First-principles data

* MoSSe (P-6m2), -0.5% uniaxial strain along [11-20]: GFN1-xTB (tight binding) (remark: doubtful) hole conductivity effective mass (directional harmonic mean) 1.468 m0
* SnSi2C3 (I-4m2), biaxial ε∥ = -2.4%, (001) plane: MACE-MPA-0+D3(BJ) (machine-learned potential) strain energy 12.04 meV atom⁻¹, average in-plane normal stress (+ tensile, − compressive) -6.902 GPa
* Li3SnC2 (Imm2): GGA-PBE a-axis lattice constant 4.195 Å, cell parameter along the b axis 5.687 Å, c 17.34 Å, density 2.626 g/cm3, average nearest-neighbor distance ⟨dNN⟩ 1.932 Å
* rock-salt SnTe (Fm-3m): LDA K0 52 GPa; vs experiment: bulk modulus 37.8 GPa (isotropic average of measured elastic constants)
* ScTaNO (P-6m2): MACE-MPA-0 (machine-learned potential) K0 264 GPa
* titanium(IV) selenide (TiSe2), free-standing 2D crystal: r2SCAN+D3(BJ) (remark: doubtful) density of electronic states g(E) within roughly 0.2 eV on either side of the Fermi level 0.192 states/eV per atom
* BaSn (Cmcm): WC (remark: doubtful) average vF 3.111 10⁵ m/s
* HgCd2SeTe2 (I-4m2): GGA-PBE (remark: doubtful) elastic stiffness constant C44 18.46 GPa, Hill-averaged Poisson ratio 0.346, aggregate compressional wave velocity VP 2.993 km/s, polycrystalline transverse sound velocity 1.452 km/s, Debye temperature derived from elastic moduli 149.6 K
* MoGeSi (I4mm): LDA density of electronic states g(E) within roughly 0.2 eV on either side of the Fermi level 0.122 states/eV per atom
* NaHP2O6 (R32): GGA-PBEsol ΔEf -1.4 eV per atom
* ZrSnTe4, free-standing 2D crystal, biaxial strain ε∥ = +1.6%: LDA calculated band gap 0.0 eV
* MnPtAlSn (F-43m): PET-OMat-S (machine-learned potential) lowest Γ-point phonon frequency excluding acoustic modes (imaginary reported as negative) 79.08 1/cm